Crystal	Space group	Case	Theory	Remark	Result	experiment
trigonal PbAlGeH	P3m1, No. 156	+3% uniaxial deformation along [0001], cell otherwise fixed	LDA (VWN)	-	density of states within about 0.2 eV of the Fermi level 0.128 states/eV per atom	-
scheelite-type potassium pertechnetate	-	-	PBE	without LO-TO splitting	top optical phonon 915 cm-1	-
orthorhombic ScGe2NbO6	Amm2, No. 38	-3% (001) biaxial strain, out-of-plane dimension fixed	HSE06	-	calculated band gap 3.93 eV	-
orthorhombic TiSiS2	Pmm2, No. 25	+0.5% axial strain in the [100] direction	PBE+D3(BJ)	-	longest distance from Ti to its first shell of neighbours 2.519 Å; mean transverse strain -0.139 %	-
tetragonal Pb2FeNbO6 (lead iron niobium oxide)	P4/mmm, No. 123	+1.6% (001) biaxial strain, out-of-plane dimension fixed	PBEsol	-	net moment 0.37 μB/atom	-
orthorhombic GaAl2As3 (gallium aluminum arsenide)	Imm2, No. 44	-2.4% axial strain in the [100] direction	LDA	-	mean electron mass 0.32 m_e	-
Co3PdSi4	R3	-	PBEsol	doubtful: it includes the strain energy of another functional's geometry	energy of formation -0.58 eV/atom	-
Rh5B4	P63/mmc	-	RPBE	doubtful: it includes the strain energy of another functional's geometry	energy of formation -0.35 eV/atom	-
trigonal ordered GaTe0.5Se0.5	P-3m1, No. 164	P-3m1 ordering, 10% unlike pairs	HSE06@PBE	-	calculated band gap 0.98 eV	GaTe0.5Se0.5 (alloy, monoclinic, C2/m): band gap = 1.8 eV (nanostructure, photoluminescence)
hexagonal GaB5N6	P-62m, No. 189	-2.4% isotropic strain within the (11-20) plane	r²SCAN+D3(BJ)	-	hole mass (harmonic mean over directions) 0.993 m_e; energy relative to the unstrained cell 14.18 meV/atom; mean in-plane stress, positive in tension -9.836 GPa	-
monoclinic GaB4P5	Cm, No. 8	-	HSE06@PBE	-	calculated band gap 1.17 eV	-
trigonal Pb2SnSe2Te	P3m1, No. 156	at p = 1.5 GPa	HSE06@PBE	-	calculated band gap 0.45 eV	-
trigonal MgZn2O3 (magnesium zinc oxide)	P3m1, No. 156	-	revPBE+D3	doubtful: it includes the strain energy of another functional's geometry	energy of formation -1.78 eV/atom	-
trigonal CsVMo2O8 (cesium vanadium molybdenum oxide)	P-3m1, No. 164	applied [11-20]–[0001] shear of +1.5%	PBEsol	-	net moment 0.17 μB/atom	-
hexagonal SrGa2 (strontium digallide)	P6/mmm, No. 191	-	optB88-vdW	without LO-TO splitting	top optical phonon 241 cm-1	-
rhombohedral LiBiO3 (lithium bismuthate)	R-3c, No. 167	-	PBEsol	without LO-TO splitting	top optical phonon 621 cm-1	-
beta-cristobalite silica	Fd-3m, No. 227	-1% isotropic strain within the (111) plane	WC	-	calculated band gap 5.57 eV	unstrained SiO2 (phase not stated): band gap = 9.0 eV (300 K)
defect chalcopyrite ZnGa2Se4	I-4	-	r2SCAN	-	hole mass (harmonic mean over directions) 0.348 m_e	-
tetragonal Re-Ir compound Re3Ir	I4/mmm, No. 139	+2% (001) biaxial strain, out-of-plane dimension fixed	r2SCAN	-	calculated band gap 0.00 eV	-
monoclinic SnGe3SeSTe2	Pm, No. 6	-	PBE	-	lattice constant a 6.102 Å; lattice constant b 4.117 Å; lattice constant c 8.642 Å; density 5.413 g/cm³; mean distance to the nearest neighbour 2.690 Å; β of the conventional cell 96.77 °	-
hexagonal Au6CTe	P-6m2, No. 187	-	PBE	-	density 13.68 g/cm³; lattice constant a 4.705 Å; lattice constant c 8.366 Å; mean distance from the Au site to its first shell of neighbours 2.868 Å	-
trigonal TaNbMoP3 (tantalum niobium molybdenum phosphide)	P3m1, No. 156	+1% isotropic strain within the (0001) plane	PBE	-	density of states within about 0.2 eV of the Fermi level 0.371 states/eV per atom	-
cubic Fe-Co-Pt compound FeCoPt2	Fm-3m, No. 225	-	PW91	not the ground state	net moment 1.39 μB/atom	-
WAsF	P-6m2	on the lattice of WPF	PW91	-	density of states within about 0.2 eV of the Fermi level 0.861 states/eV per atom	-
Hf3Ta2S2Se8	Cm	-1% biaxial strain in the (010) plane	PBE	-	density of states within about 0.4 eV of the Fermi level 0.323 states/eV per atom	-
trigonal HfTaCN	P3m1, No. 156	constrained to the HfWCN lattice	PBEsol	-	density of states within about 0.2 eV of the Fermi level 0.637 states/eV per atom; mean Fermi velocity 3.351 10⁵ m/s	-
monoclinic AlB2N3	Cm, No. 8	-	LDA	-	energy of formation -1.29 eV/atom	-
ZrSnO4	Pmn21	-	PBE	-	calculated band gap 2.03 eV	-
Zr2WTiSe8 (zirconium tungsten titanium selenide)	-	sheet	PBEsol	-	lattice constant a 6.119 Å; lattice constant b 7.077 Å; mean distance to the nearest neighbour 2.572 Å; height between the outermost atoms 3.309 Å	-
hexagonal ReSTe	P63mc, No. 186	-	PBE+D3(BJ)	-	density 9.655 g/cm³; mean distance to the nearest neighbour 2.498 Å; lattice constant a 3.236 Å; lattice constant c 13.12 Å; mean distance from the Re site to its 6 nearest neighbours 2.570 Å	-
Sr2RuSnO6	P4/mmm	-	PBEsol	doubtful	energy of formation -2.04 eV/atom	-
monoclinic Pb3Ti2SnO9 (lead titanium tin oxide)	Cm, No. 8	+0.75% isotropic strain within the (001) plane	PBE	-	lattice constant a 11.30 Å; lattice constant b 5.513 Å; lattice constant c 7.299 Å; density 7.338 g/cm³; mean distance to the nearest neighbour 2.023 Å; shortest distance from O to its first shell of neighbours 1.732 Å	-